Computed values

| Crystal | Symmetry | System | Method | Remark | Result | expt. |
|---|---|---|---|---|---|---|
| rhombohedral ScAlO3 | R3m, no. 160 | - | DFT-LDA | - | mean atomic volume 10.7 Å³/atom | ScAlO3 (Pnma): volume 9.30 Å³/atom (293 K, diffraction) |
| hexagonal TaMoS4 | P-6m2, no. 187 | +1.5% biaxial strain in (0001), no Poisson relaxation | rev-vdW-DF2 | - | avg. NN distance rNN 2.455 Å; d_min(Ta–first shell) 2.471 Å; maximum first-shell Ta–neighbour separation r_max 2.471 Å | - |
| rhombohedral Fe3Co3Si2 | R3m, no. 160 | -1.5% (0001) biaxial strain | GGA-PBEsol | - | maximum local spin moment 2.663 μB; strain-induced change in total energy 8.441 meV per atom; average in-plane stress (tensile positive) -7.912 GPa | - |
| monoclinic RuRhCo2 | Cm, no. 8 | +2% biaxial strain in (010), no Poisson relaxation | GGA-PBE | - | avg. NN distance rNN 2.589 Å; d_min(Co–first shell) 2.567 Å; maximum first-shell Co–neighbour separation r_max 2.692 Å | - |
| beta-quartz SiO2 | - | +1% (0001) biaxial strain | GGA-PBEsol | - | strain-induced change in total energy 1.179 meV per atom; average in-plane stress (tensile positive) 1.407 GPa | - |
| Fe2SbPSe6 | - | sheet, +1.5% equibiaxial in-plane strain | revPBE | - | theoretical Eg 0.00 eV | - |
| trigonal Co3Cu | P-3m1, no. 164 | - | MEAM (force field) | without LO-TO splitting | ω_max(Γ) 267 cm-1 | - |
| monoclinic Si2CGe | Cm, no. 8 | +1.2% [100] uniaxial strain | GGA-PBEsol | - | lattice parameter a 18.67 Å; b lattice parameter 3.412 Å; lattice constant c 6.019 Å; volumetric mass density 3.882 g/cc; avg. NN distance rNN 2.021 Å; d_min(Ge–first shell) 2.269 Å | - |
| trigonal TiSiC2 | P3m1, no. 156 | P3m1 ordering, 38% unlike pairs | r²SCAN | doubtful: it includes the strain energy of another functional's geometry | formation energy from the elements -0.26 eV per atom | - |
| Zn4Te3Se | P-43m | - | PET-OMAD-S (machine-learned potential) | - | mean atomic volume 26.6 Å³/atom | - |
| B2 AgMg | Pm-3m | on the lattice of AgCd | PBEsol+D3(BJ) | - | DOS within ~0.2 eV of EF 0.282 states/eV per atom; mean Fermi velocity ⟨vF⟩ 12.90 10⁵ m/s; Hill shear modulus 32.77 GPa; Young's modulus (Voigt–Reuss–Hill average) 85.21 GPa; stiffness matrix element C11 88.54 GPa; stiffness matrix element C12 62.22 GPa | AgMg (Pm-3m): C12 56.4 GPa (at 300 K, by ultrasonic pulse-echo, on a single crystal); unstrained AgMg (B2, Pm-3m): C11 84 GPa (single crystal, 298 K) |
| trigonal PbAs2CSe5 | P3m1, no. 156 | - | GLLB-SC | doubtful: the gap is so narrow that the bands may be inverted | directionally averaged hole effective mass (harmonic mean) 0.203 mₑ | - |